Calculated properties

Crystal; Space group; System; Theory; Remark; ΔEf [eV/atom]; measured
NbRu2Cu; P4/mmm; -; LAK; doubtful: it includes the strain energy of another functional's geometry; -0.06; -
WCo4Au4; Cm; -; HSE06; doubtful: it includes the strain energy of another functional's geometry; 0.25; -
ordered Mg0.25Cd0.25Zn0.5Se0.5S0.5; Cm; -; PET-OMat-S+D3(BJ) (machine-learned potential); -; -0.85; -
KLiTlAs; R3m; -; MACE-MPA-0 (machine-learned potential); -; -0.41; -
W2Mo3Ni; Cm; -; AM05; doubtful: it includes the strain energy of another functional's geometry; 0.29; -
IrNi3Cu3Al; R3m; -; PET-OMat-S (machine-learned potential); -; -0.06; -
Rb2CdGe; Cmcm; -; SevenNet-l3i5 (machine-learned potential); -; -0.12; -
BiInSb2Te6; C2; C2 order with 54% unlike pairs; HSE06; doubtful: it includes the strain energy of another functional's geometry; -0.07; -
Mn3Al3SiGe2; Aem2; -; LDA; doubtful: it includes the strain energy of another functional's geometry; -0.31; -
Hf3Rh2PdAl3; P-62m; -; r²SCAN; -; -0.89; -
C3Se2; Cmce; -; rev-vdW-DF2; -; 0.86; -
Ba2PtCuAl4; Amm2; -; r²SCAN; -; -0.58; -
BaPd2Zn; Pmmn; -; HSE06; -; -0.70; -
MgCuAs; I41md; -; r²SCAN; -; -0.27; -
BaCo2Ge; P63/mmc; -; LDA; doubtful: it includes the strain energy of another functional's geometry; -0.16; -
Zr2GeBiTe2; P-4m2; -; rev-vdW-DF2; -; -0.66; -
Pb5HgS3Te3; P3m1; -; TM; -; -0.39; -
PbMgSSe; R3m; R3m order with 25% unlike pairs; HSE06; -; -0.97; -
Cr3Co; Cmcm; -; PBEsol; doubtful; 0.10; -
Co3Ag2Cu2; C2/m; -; PBEsol; -; 0.20; -
ordered AuAl0.5Ga0.5Se2; I222; -; r2SCAN+D3(BJ); -; -0.56; -
In4BiSe3; I4/mmm; -; OFR2; doubtful: it includes the strain energy of another functional's geometry; -0.39; -
Mg2ZnP2; Ibam; -; PET-OMat-S (machine-learned potential); -; -0.45; -
CoNiAl2; I4/mmm; -; r²SCAN; -; -0.60; -
Nb2CrAg; P4/mmm; -; MACE-MPA-0 (machine-learned potential); -; 0.17; -
ordered LaMo0.5W0.5N3; R3; -; LDA; doubtful: it includes the strain energy of another functional's geometry; -1.31; -
Mn3B; I-42m; -; PBEsol; -; -0.36; -
Ca7As3O2; I4/mmm; -; r²SCAN; -; -1.89; -
Au3AgIn3Sn2; C2221; -; PBEsol; -; -0.18; -
Pd3InSn2; P6/mmm; -; RPA@r2SCAN; doubtful: it includes the strain energy of another functional's geometry; -0.54; -
Fe2Pd7; Fmmm; spins ferromagnetic; PBEsol; -; -0.08; -
Cu3Se2; R32; -; r²SCAN; -; -0.15; Cu3Se2 (P-421m): formation enthalpy -94.6 kJ/mol (powder, 298.15 K, EMF)